{"formula": "Ba4ZrN4", "sg": "P-1, #2", "xc": "DFT-HSE06", "cell volume per atom [Å3/atom]": 22.5}
{"formula": "Ca3SbBO3", "sg": "P6_3/mmc, #194", "xc": "r²SCAN with independent particles and HSE06's gap, at 589 nm", "refractive-index anisotropy Δn at 589 nm (when below the direct energy gap)": 0.108, "sub-direct-gap refractive index n(589 nm)": 2.43}
{"formula": "Ca2BiScO6", "sg": "P2_1/c, #14", "xc": "derived from AMSET without the carriers' screening of phonons (r²SCAN's bands fitted to HSE06's, with spin-orbit coupling), and from the phonons' Boltzmann equation (r²SCAN)", "ZT_max (n-type, T = 900 K, κph scaled from 300 K)": 0.188}
{"formula": "kotoite-type manganese orthoborate", "xc": "r²SCAN+U", "mass per unit volume [g/cc]": 4.07, "formation energy ΔEcp relative to the most competing phases [meV per atom]": -12, "experiment": "density 4.09 g/cm³ (jimboite, calculated from X-ray cell)"}
{"formula": "Nb3Al2N", "sg": "P4_132, #213", "xc": "DFT-r2SCAN", "magnetic moment [μ_B/atom]": 0.00}
{"formula": "YCo2Ga3", "sg": "Cmcm, #63", "case": "wavelength: 633, thickness: 10", "xc": "DFT-r2SCAN", "CIELAB yellow-blue coordinate b*": 4, "chroma C*": 4, "planar-surface αs [%]": 46, "visible light transmittance of a film 10 nm thick [%]": 32, "hyperbolic window width ΔE [eV]": 0.00, "difference in reflectivity between polarization directions at a wavelength of 633 nm [points]": 18}
{"formula": "Zr5CSb3", "sg": "P6_3/mcm, #193", "xc": "DFT-PBEsol", "ρph(300 K) along the most conductive axis [micro-ohm cm]": 73.69, "electrical resistivity anisotropy ratio (max/min)": 2.50, "phonon-limited electrical resistivity at 77 K from the Ziman formula [micro-ohm cm]": 17.66, "phonon-limited (1/ρ)(dρ/dT) at T = 300 K [% per K]": 0.381, "τ_Drude(300 K) [fs]": 7.2, "Drude plasma frequency ωp from PBEsol [eV]": 2.35}
{"formula": "SrV4S8", "sg": "R3m, #160", "xc": "DFT-r2SCAN", "shear modulus of elasticity [GPa]": 33, "elastic modulus [GPa]": 83}
{"formula": "KAlTe2", "sg": "I4/mcm, #140", "xc": "DFT-r2SCAN", "clamped-ion permittivity ε∞ computed with the r2SCAN functional": 5.71}
{"formula": "LiY3Te4", "sg": "I4/mmm", "case": "(100) surface", "xc": "DFT-PBEsol", "electron work function [eV]": 3.12}
{"formula": "CaLaN4", "sg": "I4_1/amd, #141", "xc": "DFT-r2SCAN", "remark": "the magnetic order is undecided", "magnetic moment [μ_B/atom]": 0.00}
{"formula": "Ba2YInTe5", "sg": "Cmc21", "xc": "a fit to the RPA's screening (on r²SCAN's bands)", "screening parameter [Å⁻¹]": 1.15}
{"formula": "Sc2HfN3", "sg": "I4/mmm, #139", "xc": "DFT-r2SCAN", "cell volume per atom [Å3/atom]": 11.4}
{"formula": "NaRa3Ti5Ta3O21", "sg": "Cmc2_1, #36", "xc": "TASK", "computed min. direct gap minus Eg (TASK mGGA) [eV]": 0.00}
{"formula": "Sn2Te3", "sg": "R-3", "xc": "rev-vdW-DF2", "computed smallest direct bandgap minus fundamental bandgap of an isolated layer [eV]": 0.00, "isolated-layer ionization energy IE (work function if metallic) [eV]": 5.60, "vacuum-level shift from one side of a freestanding layer to the other [eV]": 0.00, "computed Eg(monolayer) − Eg(bulk) [eV]": 0.57, "net magnetic moment per unit area of a freestanding monolayer [μB per nm²]": 0}
{"formula": "AgSbTe", "sg": "C2/m, #12", "xc": "r²SCAN+rVV10", "mass per unit volume [g/cc]": 7.10, "formation energy ΔEcp relative to the most competing phases [meV per atom]": 50, "cohesive energy (E_coh) [eV per atom]": 2.85, "total density of states (TDOS) at EF [per eV per atom]": 0.21}
{"formula": "Gd2HgO4", "sg": "C2/m, #12", "xc": "Boltzmann equation in the hybrid HSE06", "relative coherence contribution to the lattice thermal conductivity at 300 K (BTE, HSE06) [%]": 6.54, "HSE06-BTE average phonon linewidth normalized by frequency at 300 K [%]": 2.52}
{"formula": "La3Au3Sb4", "sg": "I-43d", "xc": "phonons at Γ and the response to a field (r²SCAN+rVV10)", "zero-frequency dielectric constant ε(0) given to AMSET": 27.9, "effective polar optical phonon energy ħω_po [meV]": 14}
{"formula": "eta-Mn3N2", "sg": "I4/mmm", "xc": "DFT-r2SCAN", "max. atomic moment [μB]": 3.39, "saturation magnetization [T]": 0.00, "abs(P(EF)) [%]": 0.00, "E(lowest non-FM order) − E(FM) [meV per magnetic atom]": -263, "experiment": "ordered moment 3.4 μB (for Mn, 11 K, neutron powder diffraction)"}
{"formula": "ZrMoN", "sg": "P4/nmm, #129", "xc": "DFT-r2SCAN", "Fermi-surface variation of the superconducting energy gap Δ calculated with r2SCAN [%]": 75, "r2SCAN superconducting coherence length in the clean limit [nm]": 329, "London magnetic penetration depth of the defect-free crystal from r2SCAN [nm]": 48, "λ⟨ω²⟩ (r2SCAN) [meV²]": 613, "logarithmic moment ω_log of the Eliashberg spectral function at the r2SCAN level [meV]": 28.2}
{"formula": "La6Al11NbO28", "sg": "C2, #5", "xc": "DFT-r2SCAN", "mass per unit volume [g/cc]": 4.85, "formation energy ΔEcp relative to the most competing phases [meV per atom]": 40, "cohesive energy (E_coh) [eV per atom]": 6.69}
{"formula": "Bi2TeSe2", "sg": "Pnma", "xc": "r²SCAN+rVV10", "mass per unit volume [g/cc]": 7.63, "formation energy ΔEcp relative to the most competing phases [meV per atom]": 40, "cohesive energy (E_coh) [eV per atom]": 2.93, "experiment": "Bi2TeSe2 (tetradymite structure, R-3m): density 7.94 g/cm³ (from X-ray cell)"}
{"formula": "C15 GdNi2", "xc": "DFT-r2SCAN", "formation energy [eV per atom]": -0.33}
{"formula": "BeAl2Te4", "sg": "I-4, #82", "case": "temperature: 300", "xc": "Boltzmann equation in PET-MAD, on a structure that the potential relaxed and DFT didn't", "ratio of coherences' conductivity κC to total lattice thermal conductivity at 300 K (Boltzmann equation, machine-learned force field) [%]": 0.40, "relative contribution of four-phonon processes to the scattering of heat-carrying modes at 300 K, from the Boltzmann transport equation with a machine-learned potential [%]": 7.1, "MLIP-BTE mean free path Λ50 at 50% thermal conductivity accumulation at 300 K [nm]": 101.0, "phonon thermal conductivity along a at 300 K from the BTE with MLIP force constants [W/(m K)]": 10.30, "κL along b at 300 K (BTE, MLIP) [W/(m K)]": 10.30, "lattice thermal conductivity along the c axis at 300 K (BTE, MLIP) [W/(m K)]": 10.55}